Crystal & Symmetry & Case & lab value & Theory & Remark & Result \\
\hline
SnSi3Ge4 & R3m & - & - & revPBE & doubtful & density of states within about 0.4 eV of the Fermi level 0.068 states/eV per atom \\
zincblende zinc(II) sulfide & - & (110) surface plane, 15.2 Å film & electron affinity 3.8 eV ((110) face, photoemission ionisation energy minus band gap) & PBEsol & - & electron affinity 3.8 eV \\
CdGa$_{2}$GeN$_{4}$ & #82 & neutral antisite Ge on the Cd sublattice (Ge$_\text{Cd}$), 32-atom cell & - & PBEsol & - & mean outward shift of the defect site's first shell of neighbours -0.056 Å; largest shift of a host atom 0.056 Å \\
indium monochloride (InCl) & #63 & (001) surface plane, 9.0 Å film & - & HSE06@PBE & - & electron affinity 3.1 eV \\
SnGe3 & P3m1 & Sb substituting for Ge (next to 4 Ge), 1 in 27 & - & r²SCAN & doubtful & density of states within about 0.4 eV of the Fermi level 0.132 states/eV per atom \\
B8 aluminium arsenide & - & - & - & PBE & - & density of states within about 0.4 eV of the Fermi level 0.212 states/eV per atom \\
fluorite-type strontium dichloride & - & (110) surface plane, 17.1 Å film & - & r²SCAN & - & surface energy 0.3 J/m2 \\
Sc$_{3}$TiN$_{4}$ & #221 & Ga substitutional on Ti (Ga$_\text{Ti}$), 1 in 4 & - & PBE & - & density of states within about 0.4 eV of the Fermi level 0.176 states/eV per atom \\
NaBaSrO$_{6}$Cl & #216 & - & - & r²SCAN & doubtful: it includes the strain energy of another functional's geometry & energy of mixing from NaSr2O6Cl and NaBa2O6Cl in the Fm-3m structure 13.80 meV/atom \\
Ba$_{2}$Mg & #140 & (101) surface plane, 11.2 Å film & - & PBEsol & - & work function 2.5 eV \\
ordered ZrSTe$_{0.5}$Se$_{0.5}$ & - & two-dimensional (2D) nanosheet & - & PBE & doubtful & work function 5.0 eV \\
TaSnSe$_{4}$ & #10 & - & - & PBE+D3(BJ) & - & lattice constant a 5.901 Å; lattice constant b 3.630 Å; lattice constant c 6.770 Å \\
ordered W$_{0.5}$Mo$_{0.5}$Se$_{2}$ & #187 & under +2.4% of biaxial strain in the (0001) plane & W0.5Mo0.5Se2 (monolayer, P63/mmc): optical gap 1.57 eV (monolayer, 300 K, photoluminescence) & r²SCAN0 & - & calculated widest gap near the Fermi level 1.948 eV; calculated gap between filled and empty levels 1.948 eV \\
SrCaTi2O6 & I-42m & - & - & PBEsol & doubtful: the cell and its end members may not have kept one structure & energy of mixing from CaTiO3 and SrTiO3 in the I4/mcm structure 6.340 meV/atom \\
Ta$_{2}$TiC$_{3}$ & #71 & (001) surface plane, 18.8 Å film & - & PBE & - & mean distance to the nearest neighbour 2.182 Å; distance between the film's outermost nuclei 17.25 Å; shortest distance between two atoms 2.092 Å \\
indium(III) arsenide (InAs) & - & (110)-oriented slab, about 9 Å thick, with P for the outermost As & - & HSE06@PBE & doubtful: the k-mesh, or the interpolation on it, may be too coarse & electron affinity 4.1 eV \\
cobalt metal (Co) & #225 & (111) surface plane, 8.1 Å film & Co (fcc, Fm-3m): work function 5 eV & WC & - & work function 5.1 eV \\
Cd4Hg2S3Se3 & P1 & neutral Cd vacancy (site 4 of 4), 24-atom cell, from the pure elements & - & PBEsol & - & formation energy 3.3 eV \\
WSSe & #8 & two-dimensional (2D) nanosheet, 2 layers & - & PBE+D3(BJ) & - & mean distance to the nearest neighbour 2.449 Å; height between the outermost atoms 9.688 Å; mean spacing of the layers 6.283 Å \\
MgInAlO$_{4}$ & #160 & Ge substitutional on Al (Ge$_\text{Al}$), 1 in 4 & - & r²SCAN & - & substitution energy 5.7 eV \\
Ti$_{4}$AlGeC$_{2}$ & #187 & Cd substitutional on Al (Cd$_\text{Al}$), under -1.2% of biaxial strain in the (0001) plane (on the ordered crystal's own axes), 1 in 4 & - & PBE & - & lattice constant a 3.041 Å; lattice constant c 13.57 Å; mean distance from the doped site to its 12 nearest neighbours 2.990 Å; change in volume per atom 0.788 % \\
beta-TaNO & #14 & - & volume 10.76 Å³/atom (diffraction) & LDA & - & volume 10 Å³/atom \\
ordered SrTe$_{0.75}$S$_{0.25}$ & #221 & Ba substitutional on Sr (Ba$_\text{Sr}$) (next to 6 Te), 1 in 16 & - & PBEsol & - & calculated widest gap near the Fermi level 1.665 eV; calculated gap between filled and empty levels 1.665 eV \\
ZrGa2-type TiAl$_{2}$ & - & - & - & LDA & - & formation energy -0.5 eV/atom \\
Sn$_{4}$Ge$_{8}$SeS$_{3}$Te$_{8}$ & #156 & - & - & PET-MAD-S 1.6 (machine-learned potential) & - & volume 28 Å³/atom \\
ordered Ga$_{0.75}$Al$_{0.25}$N & #8 & neutral Al monovacancy (V$_\text{Al}$) (site 1 of 2), 32-atom cell & - & PBE & - & net spin moment of the cell 3.001 μB; largest spin moment on one atom 0.489 μB \\
rocksalt yttrium monoantimonide & - & (001) surface plane, 15.3 Å film & - & revPBE & - & density of states within about 0.2 eV of the Fermi level 0.139 states/eV per atom \\
NaZnP & #129 & (100) surface plane, 10.0 Å film & - & PBE+D3(BJ) & - & electron affinity 3.2 eV \\
corundum-type indium sesquioxide & #167 & (0001) surface plane, 14.8 Å film & In2O3 (Ia-3): ionisation energy 8.15 eV & PBE0@PBE & - & ionization energy 7.9 eV \\
BiSbTe$_{3}$ & - & In substitutional on Bi (In$_\text{Bi}$) in a sheet, 1 in 4 & - & SevenNet-l3i5 (machine-learned potential) & - & substitution energy -0.1 eV \\
caesium hexafluorosilicate (Cs$_{2}$SiF$_{6}$) & #225 & (110) surface plane, 9.4 Å film & - & HSE06@PBE & - & electron affinity 1.2 eV \\
PtSSe & #11 & - & - & PBE+rVV10L & - & calculated band gap 0.0 eV \\